| Compound | Symmetry | System | Theory | Remark | ω_max(Γ) [cm^-1] | experiment |
|---|---|---|---|---|---|---|
| B2 NiMn | - | -1% biaxial strain in the (001) plane | PET-OMat-S (machine-learned potential) | without LO-TO splitting | 246 | - |
| wurtzite copper(I) iodide | - | - | DFT (PBEsol) | without LO-TO splitting | 153 | CuI (zinc blende (gamma), F-43m): highest zone-centre phonon = 133.3 cm⁻¹ (single crystal, 10 K, first-order Raman scattering) |
| In3GaN3As | P3m1 | -1% biaxial strain in the (11-20) plane | SevenNet-0 (machine-learned potential) | doubtful: it relaxed to a cell whose proportions differ from the given one's by over 8%; without LO-TO splitting | 489 | - |
| ε-iron monosilicide | P2_13 | - | revPBE | without LO-TO splitting | 471 | highest zone-centre phonon = 454 cm⁻¹ (cubic B20, single crystal, 4 K, far-infrared reflectivity) |
| Zn6SSe3Te2 | P3m1 | - | DFT (PBE) | without LO-TO splitting | 300 | - |
| silver copper sulfide (AgCuS) | Cmcm | -3.6% biaxial strain in the (010) plane, other dimensions held | DFT (LDA) | doubtful: it relaxed to a cell whose proportions differ from the given one's by over 8%; without LO-TO splitting | 375 | - |
| Hf3S5Se | - | sheet, +1.5% biaxial strain in its plane | DFT (r2SCAN) | without LO-TO splitting | 315 | - |
| HfPtS2Se2 | P2/m | - | rev-vdW-DF2 | without LO-TO splitting | 319 | - |
| PbSi5C3Ge3 | Cm | - | SevenNet-0 (machine-learned potential) | without LO-TO splitting | 768 | - |
| BiPb2NbO6 | Amm2 | - | MACE-MPA-0 (machine-learned potential) | without LO-TO splitting | 755 | - |
| ordered Ge1.5Sn1.5N4 | Pm | - | PET-MAD-S 1.6 (machine-learned potential) | without LO-TO splitting | 869 | - |
| Fe6GaBi | P-6m2 | - | SevenNet-0 (machine-learned potential) | without LO-TO splitting | 278 | - |